At the PBEsol level, Pd$_7$Al [Fm$\bar{3}$m] shows a phonon-limited resistivity at 300 K of 14.5 μΩ cm.
At the HSE06 level, BaSrPtBr [P21/m] shows a volume of 33.1 Å³/atom.
At the PET-OMAD-S (machine-learned potential) level, RhAl6Ge2 [P-62m] shows an energy of formation of -0.26 eV/atom.
At the HSE06 level, Pt4Pd3Si [I4/mmm] (+3.38% shear strain between [110] and [001]) shows a lowest optical phonon at the zone centre (negative if imaginary) of 59.20 cm⁻¹.
According to HSE06, Li5Br4F [R-3m] has a volume of 17.9 Å³/atom.
According to LDA, calcium pernitride [I4/mmm] has a volume of 11.9 Å³/atom.
At the vdW-DF3-opt1 level, In [I4/mmm] shows a density of states within about 0.2 eV of the Fermi level of 0.455 states/eV per atom and a mean Fermi velocity of 14.60 10⁵ m/s.
According to MACE-MPA-0 (machine-learned potential), LaRhBiO6 [P312] has a bulk modulus of 115 GPa.
According to HLE17, ZrZnAl2 [Cmmm] has a calculated band gap of 0.00 eV.
At the r2SCAN level, ScAuAg [P4/mmm] shows a volume of 18.4 Å³/atom.
According to r2SCAN, Hf$_4$CN [Cmmm] has a lowest optical phonon at the zone centre (negative if imaginary) of 47.12 cm⁻¹.
According to HSE06, RbSiH$_2$ [C2] has a calculated band gap of 2.91 eV.
According to LDA, Nb$_2$VRh [P4/mmm] (+4.5% biaxial strain in the (001) plane) has a calculated band gap of 0.00 eV.
According to r2SCAN, CaPbTi$_2$O$_6$ [Amm2] has a volume of 12.7 Å³/atom.
According to EAM (force field), Pt4AgTiCu4 [Pmmm] (remark: doubtful: it relaxed to a cell whose proportions differ from the given one's by over 8%; without LO-TO splitting) has a top optical phonon of 263 cm-1.
At the TPSS level, Ga$_4$AsSb$_3$ [Pmm2] shows an energy of formation of -0.16 eV/atom.
At the HSE06 level, LaAsTe [P4/nmm] shows a lowest optical phonon at the zone centre (negative if imaginary) of -187.4 cm⁻¹.
According to r2SCAN, SrLaAgSSe$_2$ [Cmcm] has a calculated smallest direct gap of 2.318 eV.
According to HSE06, CaMg2Sb2 [P-3m1] has a calculated band gap of 1.35 eV.
At the TM level, HfFeIrIn [F$\bar{4}$3m] shows an energy of formation of -0.44 eV/atom.
According to WC, L12 FePd$_3$ has a calculated band gap of 0.00 eV. Measurements on it find a band gap of 0 eV (a metal, no gap).
At the HISS level, In$_4$GaP$_2$As$_3$ [R3m] shows a calculated band gap of 0.96 eV.
According to r2SCAN, delta′-niobium mononitride has an elastic constant C13 of 164.3 GPa, an elastic constant C33 of 665.7 GPa, an elastic constant C44 of 210.9 GPa, a Poisson's ratio (Hill average) of 0.237, a longitudinal speed of sound in a polycrystal of 8.613 km/s and a transverse speed of sound in a polycrystal of 5.054 km/s. When NbN (hexagonal epsilon-NbN, P63/mmc) is measured, the Poisson's ratio is 0.272 (ceramic, 300 K, ultrasonic interferometry), the longitudinal speed of sound is 8.77 km/s (ceramic, 300 K, ultrasonic interferometry) and the transverse speed of sound is 4.91 km/s (ceramic, 300 K, ultrasonic interferometry).
According to HSE06, TiMoCN [I$\bar{4}$m2] (remark: doubtful: it includes the strain energy of another functional's geometry) has an energy of formation of -0.71 eV/atom.
According to r2SCAN, LiZnBiF$_6$ [P3] (remark: without LO-TO splitting) has a top optical phonon of 447 cm-1.
At the rVV10 level, SnWS2Se2 [Cm] shows an energy of formation of -0.29 eV/atom.
According to PBEsol, YAuSe$_2$ [R$\bar{3}$m] has a mean electron mass of 0.30 m_e.
At the PBEsol level, Mg$_2$AuIn [Fm$\bar{3}$m] (remark: doubtful) shows a mean Fermi velocity of 13.45 10⁵ m/s.
According to HSE06, CsKNaP [P$\bar{3}$m1] has a calculated band gap of 0.75 eV.
At the optPBE-vdW level, InSbS$_4$ [P2/m] (-1.5% uniaxial strain along [010]) shows a volume of 24.0 Å³/atom.
At the LDA level, Mg$_2$CdZnS$_4$ [P$\bar{4}$m2] (remark: doubtful) shows a hole mass (harmonic mean over directions) of 0.467 m_e.
At the PBEsol level, YAlF6 [Fm-3m] (on the lattice of YGaF6) (remark: without LO-TO splitting) shows a top optical phonon of 585 cm-1.